We ran PBEsol on Sc2PCl (Fmmm) (at 6 GPa) and found that its V/N is 18 Å³/atom.
We ran PET-OMAD-S (machine-learned potential) on Mg2Ge2N3Cl3 (#146) and found that its E_f is -0.7 eV/atom.
When InAlPSb (#156) (constrained to the InAlAsSb lattice) is calculated with PBEsol (remark: without LO-TO splitting), the top zone-centre optical mode is 378 cm⁻¹.
We ran r2SCAN on CaFe2Sb3O8 (#40) and found that its net magnetization is 0.0 μB per atom.
We ran PBE+D3(BJ) on Sn5ZnO6 (#25) and found that its V/N is 17 Å³/atom.
We ran PBEsol+D3(BJ) on BaBiO2Br (I4mm) (-2% uniaxial strain along [110]) and found that its calculated lowest direct band-gap energy E_dir is 1.934 eV.
We ran PET-MAD-S 1.6 (machine-learned potential) on CuGaW2O8 (#3) (-3.6% [001] uniaxial strain) and found that its V/N is 11 Å³/atom.
We ran PBE+D3(BJ) on MgCdSn2O4 (Pm) (at 12 GPa) and found that its V/N is 14 Å³/atom.
We ran PBEsol on Sn3SSeTe (#156) and found that its mass density is 6.127 g/cc, its mean nearest-neighbour distance is 2.959 angstrom, its unit-cell parameter a is 4.248 angstrom, its c-axis lattice parameter is 10.31 angstrom and its average distance from the Sn site to its first coordination shell is 2.975 angstrom.
We ran PBE on YSc3Al2N6 (#5) and found that its hole conductivity effective mass (directional harmonic mean) is 0.408 mₑ.
We ran PBE+D3(BJ) on GeSc2Se2Te2 (#166) (at 4 GPa) and found that its unit-cell parameter a is 3.652 angstrom, its c-axis lattice parameter is 44.16 angstrom, its mass density is 5.623 g/cc, its mean nearest-neighbour distance is 2.646 angstrom, its minimum distance from Te to its nearest neighbors is 2.760 angstrom and its longest Te–X distance (X = first-shell neighbor) is 2.760 angstrom.
We ran r2SCAN on Sc2InGaO6 (#146) and found that its E_f is -2.9 eV/atom.
We ran PBE on fluorite-type CoSi2 (#225) and found that its bulk elastic modulus is 175 GPa. As measured, CoSi2 (Fm-3m) has a bulk modulus of 158 GPa (298 K, 660 A film on Si(100), from fitted C11 and C12, Brillouin scattering).
When Sc3In2N5 (#139) (under biaxial strain of +1.5% in the (001) plane) is calculated with r²SCAN+D3(BJ), the lowest ω_opt(Γ) (< 0 if imaginary) is 110.0 cm⁻¹.
We ran PBEsol on FePtNi2 (Pmm2) (+1.5% uniaxial strain along [100]) and found that its longest Fe–X distance (X = first-shell neighbor) is 2.654 angstrom and its average transverse strain is -0.528 %.
We ran PBE on HT-clinoenstatite MgSiO3 and found that its lowest ω_opt(Γ) (< 0 if imaginary) is 116.8 cm⁻¹, its relative permittivity ε_r (electronic contribution, averaged over directions) is 2.781 and its static refractive index n(0) averaged over directions is 1.668. Experimentally, MgSiO3 (Pbca) has an electronic permittivity of 2.76 (along a, 60 K, polarised infrared reflectance). Experimentally, MgSiO3 (clinoenstatite) has a refractive index of 1.654 (at 589 nm, single value for biaxial crystal).
When Ag2CuSn (Fm-3m) is calculated with rev-vdW-DF2, the calculated energy band gap is 0.0 eV.
We ran PBE on RuIr3O8 (#148) (under biaxial strain of +2% in the (11-20) plane) and found that its c-axis lattice parameter is 8.685 angstrom, its mass density is 10.97 g/cc, its mean nearest-neighbour distance is 2.011 angstrom, its minimum distance from O to its nearest neighbors is 1.990 angstrom, its longest O–X distance (X = first-shell neighbor) is 2.056 angstrom and its strain component in the direction normal to (11-20) is -1.479 %.
When CsVMo2O8 (#164) is calculated with PBE0, the net magnetization is 0.2 μB per atom.
We ran PBE on HfSnTe4 (#82) (under biaxial strain of +2.4% in the (001) plane) and found that its V/N is 42 Å³/atom.
When PbSnSbBi (#160) (at 1 GPa) is calculated with PBE, the unit-cell parameter a is 4.821 angstrom, the c-axis lattice parameter is 20.13 angstrom, the mass density is 8.074 g/cc, the mean nearest-neighbour distance is 3.199 angstrom, the minimum distance from Bi to its nearest neighbors is 3.225 angstrom and the longest Bi–X distance (X = first-shell neighbor) is 3.314 angstrom.
When HfMoP2 (#44) is calculated with PBE, the V/N is 16 Å³/atom.
When PbZrS3 (P4mm) is calculated with SCAN (remark: doubtful), the hole conductivity effective mass (directional harmonic mean) is 0.617 mₑ.
We ran r2SCAN on an atomically thin sheet of SnTe5 and found that its N(E) within ~0.2 eV of E_F is 0.360 states/eV per atom.